Simulation summary

| Formula | Space group | Case | Functional | Remark | Result | lab value |
|---|---|---|---|---|---|---|
| AgPtO2 | C2/m, monoclinic | - | HSE06 hybrid DFT | - | theoretical largest energy gap near the Fermi level 1.252 eV; theoretical energy gap between occupied and unoccupied states 1.252 eV | - |
| Cd3ZnSn2O8 | Imm2 | neutral Zn-on-Cd antisite (6-fold site), 28-atom cell | DD-r²SCANH | - | theoretical largest energy gap near the Fermi level 2.884 eV; theoretical energy gap between occupied and unoccupied states 2.884 eV | - |
| kesterite-type SnZnCu2S4 | - | sodium at the copper position (NaCu) (site 2 of 2), 1 in every 8 substituted | evGW0@r²SCAN | - | theoretical largest energy gap near the Fermi level 0.716 eV; theoretical energy gap between occupied and unoccupied states 0.716 eV | - |
| orthorhombic KCN | Pmmn, orthorhombic | sulfur at the nitrogen position (SN), 1 in every 8 substituted | revM06 | doubtful | theoretical largest energy gap near the Fermi level 3.371 eV | - |
| CuAlSnSe4 | I-4 | Ge substituting for Sn, 1 in 5 | r2SCAN meta-GGA | - | theoretical largest energy gap near the Fermi level 1.042 eV; theoretical energy gap between occupied and unoccupied states 1.042 eV | undoped CuAlSnSe4 (tetragonal): band gap = 1.9 eV |
| TeO2 | P2_12_12_1, orthorhombic | manganese at the tellurium position (MnTe), 1 in every 8 substituted | RS-DDH | - | theoretical largest energy gap near the Fermi level 2.996 eV; theoretical energy gap between occupied and unoccupied states 2.996 eV; total magnetization of the cell 3 Bohr magnetons; maximum spin magnetic moment on a single atom 2.804 Bohr magnetons | undoped TeO2 (α, P41212): optical gap = 3.75 eV |
| NiMg5O6 | C2/m, monoclinic | neutral oxygen vacancy (VO) (site 2 of 2), 36-atom supercell | RS-DDH | doubtful | theoretical largest energy gap near the Fermi level 2.869 eV | - |
| Pb3Cd3S4Se2 | Cm | neutral Cd vacancy (next to 4 S), 36-atom cell | mBEEF | - | theoretical largest energy gap near the Fermi level 1.273 eV; theoretical energy gap between occupied and unoccupied states 0.587 eV | - |
| Sn3Ge2Si7 | P3m1, trigonal | - | HISS | - | theoretical largest energy gap near the Fermi level 0.972 eV; theoretical energy gap between occupied and unoccupied states 0.972 eV | - |
| Sr3SSe2 | Immm, orthorhombic | neutral selenium vacancy (VSe), 30-atom supercell | HSE06 hybrid DFT | - | theoretical largest energy gap near the Fermi level 2.153 eV; theoretical energy gap between occupied and unoccupied states 0.920 eV; total magnetization of the cell 0.000 Bohr magnetons; maximum spin magnetic moment on a single atom 0.000 Bohr magnetons | - |
| Zn5HgTe6 | P3m1, trigonal | neutral zinc-on-tellurium antisite defect (ZnTe) (site 3 of 6), 36-atom supercell | r2SCAN meta-GGA | - | theoretical largest energy gap near the Fermi level 0.223 eV; theoretical energy gap between occupied and unoccupied states 0.000 eV | - |
| InYO3 | Pnma, orthorhombic | - | DD-r²SCANH | - | theoretical largest energy gap near the Fermi level 5.383 eV; theoretical energy gap between occupied and unoccupied states 5.383 eV | InYO3 (P63cm): band gap = 3.8 eV (powder, diffuse reflectance edge) |